DFT results

Compound, Symmetry, Case, Method, Remark, Result, measured
MgCuPtZn3, Amm2, -, LDA, -, theoretical band gap 0.00 eV, -
La2ZnNiO6, R-3, keeping the La2ZnPtO6 lattice, HSE06, -, theoretical direct band gap 2.595 eV, -
Hf3TiSe5Te3, P3m1, -, r²SCAN+rVV10, -, a 3.773 Å; unit-cell parameter c 25.69 Å; theoretical density 7.133 g cm⁻³; mean NN distance 2.710 Å, -
MnSnF6, P-1, -, r2SCAN, -, magnetic moment per atom 0.00 μB per atom, -
HgZn4SSe4, I-4m2, -, LDA, -, directionally averaged hole effective mass (harmonic mean) 0.142 m0, -
Ta2AlB, P63/mmc, -, HISS+SOC, -, cell volume per atom 14.9 Å3/atom, -
CsCdTlCl6, P312, ε_biax = -0.75% in the (0001) plane, PBEsol, -, cell volume per atom 33.7 Å3/atom, -
MgSe, R3m, +1% uniaxial strain along [1-100], PBEsol, -, theoretical direct band gap 2.484 eV, "unstrained MgSe (zinc blende, F-43m): band gap 4.05 eV (300 K)"
CaF2, Fm-3m, "+1.5% uniaxial strain along [110], other dimensions held", PET-OMat-S (machine-learned potential), -, energy difference ΔE with respect to the unstrained lattice 1.247 meV atom⁻¹; σ_uniaxial (tensile > 0) 1.845 GPa, -
LiCaP, P63/mmc, -, HSE06, -, cell volume per atom 19.2 Å3/atom, -
VRu3, P63/mmc, -, HSEsol, -, density of states within about 0.2 eV of the Fermi energy 1.074 states/eV per atom, -
Ta4W2Ru3, P-3m1, -, PET-MAD-S 1.6 (machine-learned potential), -, cell volume per atom 16.0 Å3/atom, -
TiSnTe4, P2221, -, PBEsol, -, formation energy -0.32 eV atom⁻¹, -
InGaTeS5, P1, -, GW (G0W0@HSE06), -, theoretical band gap 3.43 eV, -
Ti2ZnAl3, Cmmm, -, r2SCAN, -, intrinsic resistivity at 300 K 14.7 μΩ·cm, -
CdIn4As4S, R3m, -, r2SCAN, -, cell volume per atom 28.0 Å3/atom, -
GeSi2C2Sn, P3m1, +3.6% shear deformation between [1-100] and [11-20], PBEsol, "doubtful: the k-mesh, or the interpolation on it, may be too coarse", intrinsic resistivity at 300 K 32.3 μΩ·cm, -
Ba2SrMnReO8, R3m, -, optB88-vdW, -, magnetic moment per atom 0.31 μB per atom, -
CuIn2AsSe2, I-4m2, -, MACE-MPA-0 (machine-learned potential), without LO-TO splitting, ω_max(Γ) 214 cm-1, -
VRh3, P63/mmc, -, MS-B86bl, -, density of states within about 0.2 eV of the Fermi energy 0.550 states/eV per atom, -
BaSnSSe, Pmm2, -, WC, -, theoretical band gap 0.54 eV, -
PtAl7, P-1, -, r2SCAN, -, theoretical density 5.186 g cm⁻³; mean NN distance 2.738 Å; a 4.795 Å; b lattice parameter 4.836 Å; unit-cell parameter c 5.617 Å; average nearest-neighbor distance at the 12-coordinate Pt site 2.780 Å, -
Rb2ThAu2S4, C2/m, -, PBEsol, doubtful: this method may have relaxed the cell to another structure than the given one, directionally averaged hole effective mass (harmonic mean) 0.545 m0, -
GaAl2As3, P3m1, +0.8% biaxial strain in the (11-20) plane, HSE06, -, theoretical band gap 1.87 eV, -
ordered Sr0.75Ca0.25O, Cmmm, -, r2SCAN, -, cell volume per atom 16.3 Å3/atom, -
AgGaSTe, Cc, -, r2SCAN, -, cell volume per atom 25.8 Å3/atom, -
gallium orthophosphate, I-4, under uniaxial strain of +0.5% in the [110] direction, GLLB-SC, -, theoretical direct band gap 8.740 eV, unstrained GaPO4 (P3121): band gap 7.1 eV
ordered AlP0.6Sb0.4, R3m, -, r2SCAN, -, cell volume per atom 23.9 Å3/atom, -
RbSiH2, C2, ε_biax = +2% in the (100) plane, r2SCAN, without LO-TO splitting, ω_max(Γ) 1934 cm-1, -
Hf2Ti2Al3, P6/mmm, -, PBEsol, -, compression modulus 122 GPa, -
Ga2Sb2SeSTe4, P2/m, -, r²SCAN+D3(BJ), -, theoretical density 6.016 g cm⁻³; mean NN distance 2.754 Å; a 7.124 Å; b lattice parameter 3.972 Å; unit-cell parameter c 10.03 Å; conventional-cell β 102.3 deg, -
Ru4NiPt3P4, P-43m, -, HSE06, -, theoretical band gap 0.00 eV, -